1. triclinic Zr₂Br₅Cl₃ [P1], (010) plane strained biaxially by -2.4%: PBE0@PBE theoretical Eg 4.89 eV
2. orthorhombic In₂GaAs₃ [Imm2]: DFT-PBE cell volume per atom 27.5 Å^3/atom
3. orthorhombic Ba₃SrZr₂O₈ [Amm2]: WC theoretical Eg 3.10 eV
4. Pb2FeNbO6 [Fm-3m]: PBE+U lattice parameter a 8.093 Å
5. tetragonal SnGeSi₁₄ [P4̄m2]: HSE06@PBE theoretical direct band gap 0.871 eV
6. vacancy-ordered double perovskite Cs₂HfCl₆: DFT-PBE theoretical direct band gap 4.255 eV [experiment: optical gap 5.6 eV (powder, photoluminescence excitation maximum of the intrinsic 375 nm emission)]
7. Ti [Im-3m]: GFN1-xTB (tight binding) cell volume per atom 17.8 Å^3/atom [experiment: volume 17.68 Å³/atom (298 K, diffraction)]
8. tetragonal Ge₅HfN₈ [I4̄]: PET-OMat-S (machine-learned potential) lowest optical phonon frequency at Γ (imaginary shown as negative) 57.18 cm⁻¹
9. wurtzite CuI [P63mc], +2% uniaxial strain along [0001]: GFN1-xTB (tight binding) cell volume per atom 29.9 Å^3/atom [experiment: unstrained CuI (P63mc): volume 28.51 Å³/atom (diffraction)]
10. tetragonal SrAl₂HfO₆ [P4/mmm]: DFT-PBEsol formation energy from the elements -3.00 eV per atom
11. orthorhombic Zr₃Mn [Cmmm], same cell size and shape as Ti₃Mn: DFT-PBEsol D(E) averaged from about 0.2 eV below to about 0.2 eV above EF 1.062 states/eV per atom, Fermi velocity averaged over the Fermi surface 3.565 10⁵ m/s
12. rhombohedral Hf₂ZrTi₂N₅ [R3̄m], under uniaxial strain of +1.5% in the [0001] direction: DFT-PBE D(E) averaged from about 0.2 eV below to about 0.2 eV above EF 0.403 states/eV per atom, E(ε) − E(0) 2.497 meV per atom, uniaxial stress (+ tensile, − compressive) 5.042 GPa
13. monoclinic GeSi₃O₈ [C2/m], (100) plane strained biaxially by +1%: DFT-PBE conduction-band effective mass 0.42 m₀
14. Ba2Ag2CSe [P-6m2], at 1 GPa: PET-MAD-S 1.6 (machine-learned potential) cell volume per atom 24.8 Å^3/atom
15. hexagonal Ti₆GaBSb [P6̄], 4 GPa: DFT (LDA) D(E) averaged from about 0.2 eV below to about 0.2 eV above EF 0.652 states/eV per atom
16. rhombohedral MgZn₄O₅ [R3m]: DFT-PBE cell volume per atom 12.4 Å^3/atom
17. tetragonal LaMnSbO [P4/nmm], same cell size and shape as LaZnSbO: DFT-r2SCAN D(E) averaged from about 0.2 eV below to about 0.2 eV above EF 0.373 states/eV per atom, spin polarization ratio near the Fermi energy -45.95 %, largest local spin magnetic moment μ_spin 4.087 μ_B [experiment: LaMnSbO (P4/nmm): ordered moment 3.45 μB (for Mn, at about 2 K, by neutron diffraction, on a powder)]
18. orthorhombic MgCoGeO₄ [Imma]: DFT-PBEsol K0 169 GPa
19. orthorhombic TlY₂CuS₄ [Cmcm]: DFT-PBEsol (remark: without LO-TO splitting) highest Γ-point phonon frequency 337 cm⁻¹
20. rhombohedral Sc₂AlN₃ [R3]: DFT-PBE cell volume per atom 12.6 Å^3/atom
21. orthorhombic In₅GaSbBi₅ [Pmm2]: revPBE+D3(BJ) (remark: doubtful: it includes the strain energy of another functional's geometry) formation energy from the elements 0.00 eV per atom
22. In2SeS [P-6m2], +3% biaxial strain in the (0001) plane: PBE+D3(BJ) (remark: without LO-TO splitting) highest Γ-point phonon frequency 253 cm⁻¹
23. tetragonal W₂Mo₂GeSi₇ [P4mm]: DFT-PBEsol D(E) averaged from about 0.4 eV below to about 0.4 eV above EF 0.127 states/eV per atom
24. 3R-WS₂ [R3m], (0001) plane strained biaxially by -0.75%: HSE06@PBE theoretical Eg 1.37 eV [experiment: unstrained WS2 (3R, R3m): optical gap 2.07 eV]
25. rutile SnO₂, (001) plane strained biaxially by +3%: RPBE E(ε) − E(0) 15.75 meV per atom, mean in-plane stress (negative in compression) 6.377 GPa
26. triclinic Ag₂Ga₂SeS₃ [P1]: DFT-PBEsol lattice parameter a 6.740 Å, unit cell dimension b 6.800 Å, cell length c 7.931 Å, calculated density 5.067 g/cm3, mean nearest-neighbour (NN) spacing 2.333 Å, shortest Ga–X distance (X in the first shell) 2.173 Å
27. hexagonal PbCdSSe [P6̄m2], 6 GPa: PBE+D3(BJ) cell volume per atom 27.5 Å^3/atom
28. tetragonal Cd₂ZnTe₃ [I4̄m2]: PET-MAD-S 1.6 (machine-learned potential) K0 41 GPa
29. rhombohedral AgAlSSe [R3m]: DFT-r2SCAN cell volume per atom 23.4 Å^3/atom
30. tetragonal Ba₂TiVO₆ [P4/mmm]: DFT-PBEsol formation energy from the elements -3.00 eV per atom
31. CdCr₂S₄ thiospinel, (001) plane strained biaxially by +0.75%: DFT-PBE conduction-band effective mass 0.24 m₀
32. anatase HfO2 [I41/amd]: DFT-PBEsol theoretical direct band gap 4.758 eV [experiment: HfO2 (phase not stated): smallest direct gap 5.9 eV]